Simulation summary

Crystal & Space group & System & observed & Theory & Remark & Highest-frequency Γ mode without LO–TO splitting [cm⁻¹] \\
\hline
Mg3PAs & Pmm2, orthorhombic & - & - & PET-OMat-S (machine-learned potential) & without LO-TO splitting & 354 \\
NiRu2Zn & P4/mmm, tetragonal & - & - & GGA-PBEsol & without LO-TO splitting & 267 \\
LuAlO3 & R3c & - & - & GGA-PBE & without LO-TO splitting & 715 \\
1T-Li2MnO2 & - & +0.5% uniaxial strain along [0001] & - & rigid-ion Morse (force field) & without LO-TO splitting & 629 \\
wurtzite AlSb & P63mc & - & AlSb (F-43m): highest zone-centre phonon = 319 cm⁻¹ (infrared reststrahlen reflectivity) & GGA-PBE & without LO-TO splitting & 311 \\
rock-salt indium(III) nitride & - & - & InN (F-43m): highest zone-centre phonon = 457 cm⁻¹ (film, Raman scattering) & GGA-PBEsol & without LO-TO splitting & 274 \\
AlN (aluminum nitride) & - & - & AlN (F-43m): highest zone-centre phonon = 646 cm⁻¹ (film, infrared spectroscopic ellipsometry) & GGA-PBE & without LO-TO splitting & 707 \\
HfSe2 (hafnium diselenide) & I-42d, tetragonal & - & - & GGA-PBE & without LO-TO splitting & 237 \\
TiPtSi & Pnma, orthorhombic & +1.6% biaxial strain in the (001) plane & - & GGA-PBE & without LO-TO splitting & 425 \\
SrGeO3 (strontium germanate) & R32, rhombohedral & at 10 GPa & - & MACE-MPA-0 (machine-learned potential) & without LO-TO splitting & 764 \\
hexagonal close-packed elemental silver & - & -3% biaxial strain in the (0001) plane, other dimensions held & - & LDA & without LO-TO splitting & 208 \\
TaCo2Al & P4/mmm, tetragonal & - & - & r²SCAN & without LO-TO splitting & 358 \\
Cs3BrI2 & P4/mmm, tetragonal & +1.5% biaxial strain in the (001) plane, other dimensions held & - & LDA & without LO-TO splitting & 94 \\
InAlAsSb & P3m1, trigonal & - & - & GGA-PBEsol & without LO-TO splitting & 340 \\
rutile stannic oxide & P42/mnm, tetragonal & +1.2% shear strain between [100] and [001] & unstrained SnO2 (rutile (cassiterite), P42/mnm): highest zone-centre phonon = 773 cm⁻¹ (Raman) & rigid-ion Morse (force field) & without LO-TO splitting & 857 \\
GaAl5Sb3As3 & P3m1, trigonal & - & - & PET-OMat-S (machine-learned potential) & without LO-TO splitting & 358 \\
CuBSe2 & P3m1, trigonal & - & - & PET-OMAD-S (machine-learned potential) & without LO-TO splitting & 668 \\
FeIrPtNi & P2/m, monoclinic & - & - & SevenNet-0 (machine-learned potential) & not the ground state; without LO-TO splitting & 211 \\
Y4ZnAs4O & P-43m & - & - & SevenNet-0 (machine-learned potential) & without LO-TO splitting & 439 \\
GaBAs2 & P-4m2 & - & - & r²SCAN & without LO-TO splitting & 615 \\
Na6PBi & P-6m2, hexagonal & - & - & PET-MAD-S 1.6 (machine-learned potential) & without LO-TO splitting & 216 \\
Zn3Bi2S2Cl8 & C2/m, monoclinic & - & - & PBE+D3 & without LO-TO splitting & 390 \\
Mg3SeTe2 & P3m1, trigonal & - & - & LDA & without LO-TO splitting & 309 \\
TiSiO4 (titanium orthosilicate) & F-43m, cubic & - & - & MACE-MPA-0 (machine-learned potential) & without LO-TO splitting & 1008 \\
CuAu-ordered GaP0.5As0.5 & P-4m2, tetragonal & - & - & LDA & without LO-TO splitting & 353 \\
ordered W0.5Mo0.5S2 & - & ultrathin sheet & - & r2SCAN+SOC & without LO-TO splitting & 459 \\
MgZnF4 & Cmmm & - & - & GGA-PBE & without LO-TO splitting & 491 \\
cristobalite-type germania & P41212, tetragonal & +2.4% biaxial strain in the (001) plane & unstrained GeO2 (rutile-type, P42/mnm): highest zone-centre phonon = 873 cm⁻¹ (300 K, micro-Raman spectroscopy) & PET-OMat-S (machine-learned potential) & without LO-TO splitting & 893 \\
MgZnO2 & R3m & +1% biaxial strain in the (10-10) plane & - & GGA-PBE & without LO-TO splitting & 519 \\
Ga2InN3 & I4/mmm, tetragonal & - & - & PET-OMat-S (machine-learned potential) & without LO-TO splitting & 597 \\
MgCd & Pm-3m & - & - & r²SCAN & without LO-TO splitting & 187 \\
CuPt-type In0.5Ga0.5As & - & -2% biaxial strain in the (0001) plane & - & MACE-MPA-0 (machine-learned potential) & without LO-TO splitting & 244 \\